Q: What does DFT (r2SCAN) give for tetragonal CrFe4Ti6W (#139)?
A: The enthalpy of formation is -0.07 eV per atom.

Task: estimate the DFT (PBEsol) result for tetragonal FeMgSc2 (#123) (biaxially strained by -2% in the (001) plane).
Answer: lowest ω_opt(Γ) (< 0 if imaginary) 126.5 cm-1

Q: What does SevenNet-0 (machine-learned potential) give for monoclinic As2Be4PRb (#12) (remark: without LO-TO splitting)?
A: The top zone-centre optical mode is 539 cm-1.

Q: What does DFT (r2SCAN) give for cubic BaO6SrTiV (#216) (lattice parameters set to SrBaZrVO6 values)?
A: The D(E) averaged from about 0.2 eV below to about 0.2 eV above EF is 0.322 states/eV per atom, the spin polarisation near the Fermi level is 100 % and the largest local magnetic moment (spin contribution) is 0.988 Bohr magnetons.

Q: What does MS2 give for tetragonal ordered Ga0.5In0.5P0.75As0.25 (#119)?
A: The calculated band-gap energy is 0.83 eV.

Task: estimate the DFT (PBEsol) result for tetragonal Fe5Ga2Si (#139) (biaxially strained by +1.5% in the (001) plane).
Answer: atomic volume 11.1 Å³/atom

Task: estimate the DFT (r2SCAN) result for tetragonal Rh4Y3Zr (#123) (biaxially strained by -2% in the (001) plane) (remark: doubtful: the k-mesh, or the interpolation on it, may be too coarse).
Answer: D(E) averaged from about 0.2 eV below to about 0.2 eV above EF 0.446 states/eV per atom

Task: estimate the PET-OMat-S (machine-learned potential) result for monoclinic CoFe6Ni6Pt2V (#8).
Answer: atomic volume 12.0 Å³/atom

Q: What does PET-OMat-S (machine-learned potential) give for hexagonal CuHfSn (#194)?
A: The second-order elastic constant C44 is 64.52 GPa, the ν (Hill average) is 0.294, the aggregate compressional wave velocity VP is 4.077 km/s, the S-wave velocity of the polycrystalline material is 2.204 km/s and the elastic-constant Debye temperature TD is 276.9 K.

Q: What does LDA (VWN) give for B2 TiAu (Pm-3m) (at 7.5 GPa) (remark: doubtful)?
A: The magnetic moment is 0.00 μB/atom.

Q: What does DFT (PBEsol) give for tetragonal Ce2In8Pd (#123) (uniaxial strain ε = +1.5% along [100])?
A: The calculated band-gap energy is 0.00 eV.
In experiments on unstrained Ce2In8Pd (P4/mmm), the band gap is 0 eV (a metal, no gap).

Q: What does hybrid DFT (HSE06) give for orthorhombic Li2Rb2Se4Zr (#21) (lattice parameters set to Rb2Li2ZrTe4 values)?
A: The calculated band-gap energy is 3.29 eV.

Q: What does DFT (r2SCAN) give for trigonal ordered SrCd0.5Zn0.5OSe (#156) (lattice parameters set to Sr2CdZnO2S2 values)?
A: The hole effective mass (harmonic mean over directions) is 0.491 m_e, the modulus of rigidity (Hill average) is 29.42 GPa, the VRH-averaged elastic modulus E is 78.91 GPa, the second-order elastic constant C11 is 128.7 GPa and the second-order elastic constant C12 is 73.08 GPa.

Task: estimate the SevenNet-l3i5 (machine-learned potential) result for cubic potassium cadmium trifluoride.
Answer: atomic volume 17.9 Å³/atom
Experimentally, KCdF3 (Pnma) has a volume of 16.13 Å³/atom (diffraction).

Q: What does G0W0+BSE give for NaF5 (I41/amd) (at 5 GPa) (remark: doubtful: the k-mesh, or the interpolation on it, may be too coarse)?
A: The binding energy Eb of the lowest-energy direct exciton is 0.537 eV, the photon energy of the first optically allowed exciton resonance is 1.654 eV and the onset energy of strong light absorption (abs. coeff. 10/μm) is 1.592 eV.

Task: estimate the Tersoff (force field) result for monoclinic GeSi13 (#8) (uniaxial strain ε = +1.6% along [010]).
Answer: strain energy per atom 2.234 meV per atom and tension-positive uniaxial stress 2.228 GPa